With the RPA on formation and cohesion (on r2SCAN's orbitals), we obtain for tI32-BaGe3 a cohesive energy in the random-phase approximation of 3.64 eV atom⁻¹ and a formation energy from exact exchange plus RPA correlation (EXX+RPA) of -0.297 eV atom⁻¹.

With diffusion Monte Carlo on cohesion (with LDA's fixed nodes, against r2SCAN), we obtain for NaAlS2 (I-42d) a diffusion Monte Carlo correction to the cohesive energy of 0.03 eV atom⁻¹.

With r2SCAN+DMFT at 600 K with a fixed double counting, paramagnetic, we obtain for BaRh5As3 (Cmcm) a DMFT spectral gap in the paramagnetic state of 0.0 eV, a mass renormalisation factor within DMFT of 1.14, a γ per formula unit (DMFT) of 10.9 mJ/(mol K²), a maximum DMFT instantaneous local moment √⟨m_z²⟩ of 1.20 μB and a largest persistent on-site moment along one axis in the paramagnetic DMFT solution of 0.06 μB.

With r2SCAN, we obtain for FeGa3 (P42/mnm) an average volume per atom of 15.5 Å³ per atom. Experiment gives FeGa3 (P42/mnm) a volume of 16.07 Å³/atom (diffraction).

With r2SCAN, we obtain for Ti2SiN (P63/mmc) a bulk modulus B_0 of 194 GPa.

With r2SCAN+rVV10, we obtain for CaYBiSe4 (P2/m) a G of 29 GPa and a Young's modulus of 72 GPa.

With r2SCAN, we obtain for the (201) face of YCu4Al (Cmmm) a surface energy of 1.64 J/m^2.

With r2SCAN, we obtain for Al2O3 (R-3) a strain at ultimate tensile strength (UTS) of 22 % and a σ_ideal (tension ∥ c) of 48.8 GPa.

With r2SCAN, we obtain for Ag2MgSiSe4 (I-4) an electronic dielectric constant of 6.18.

With G₀W₀@r2SCAN, with r2SCAN's spin-orbit correction, we obtain for YAlSe3 (Pm) (light: 520, lifetime: 1, gap: G0W0, bands: semilocal) a calculated bandgap of the PV cell absorber of 3.06 eV.

Calculations on chalcopyrite AgGaS2 (I-42d) with r2SCAN+rVV10 yield a G of 18 GPa and a Young's modulus of 50 GPa. When it is measured, the shear modulus is 19 GPa and the Young's modulus is 52 GPa.

Calculations on pyrochlore Lu2Sn2O7 with r2SCAN yield a G of 105 GPa and a Young's modulus of 267 GPa.

Calculations on the (102) surface of ZnBe3O4 (I-42m) with r2SCAN yield a surface energy of 1.26 J/m^2.

Calculations on the (110) surface of K2AuBi (Cmcm) with r2SCAN yield a surface energy of 0.31 J/m^2.

With r2SCAN, we obtain for GdCoC (P42/mmc) a G of 55 GPa and a Young's modulus of 145 GPa.

Calculations on the (001) face of CsCaBi (P4/nmm) with r2SCAN yield a surface energy of 0.12 J/m^2.

Calculations on Sb3Te2Se (P-3m1) with rev-vdW-DF2 yield a ρ of 6.24 g/cm3, a formation energy ΔE_cp relative to the most competing phases of 3 meV per atom and a density of states at the Fermi level of 0.02 per eV per atom.

With r2SCAN+rVV10, we obtain for ordered Mg0.5Hg0.5Se0.5S0.5 (R3m) a G of 15 GPa and a Young's modulus of 42 GPa.

Calculations on Y2ScN3 (P-3m1) with r2SCAN yield an average volume per atom of 13.6 Å³ per atom.

With r2SCAN, we obtain for the (100) surface of La6Ir2O (P21/c) an electron work function of 2.66 eV.

With r2SCAN+rVV10, we obtain for KV5Te8 (C2/m) a net spin moment of 0.71 μB per atom.

Calculations on Na8As2Se (C2/m) with r2SCAN+rVV10 yield a heat of formation of -0.71 eV atom⁻¹.

With r2SCAN, we obtain for LiCaAlN2 (P21/c) a calculated band gap of 3.27 eV.

Calculations on AgCd2AlS4 (Pmn21) with r2SCAN+rVV10 yield a ρ of 4.41 g/cm3 and a cohesive energy of 3.58 eV atom⁻¹.

With r2SCAN, we obtain for the (11-20) face of Ba3Cr2WO9 (P63/mmc) a surface energy of 1.18 J/m^2.

With r2SCAN+U, we obtain for CaMn2F6 (P42/mnm) a G of 27 GPa and a Young's modulus of 75 GPa.

Calculations on the (100) face of BaCa2Ti2O7 (I4/mmm) with r2SCAN yield a surface energy of 1.07 J/m^2.

Calculations on the (11-20) surface of Rb2In2As2O (P63/mmc) with r2SCAN+rVV10 yield a surface energy of 0.60 J/m^2.

With r2SCAN+rVV10, we obtain for TeS2 (R-3m) an exfoliation energy normalised by in-plane area of 18.2 meV/Å².

With PBEsol, we obtain for the (110) face of BaN2 (C2/c) a surface energy of 0.61 J/m^2.

With r2SCAN, we obtain for alpha-Ti2Be17 a net spin moment of 0.00 μB per atom.

With r2SCAN, we obtain for FeCo2Al8 (Immm) a heat of formation of -0.28 eV atom⁻¹.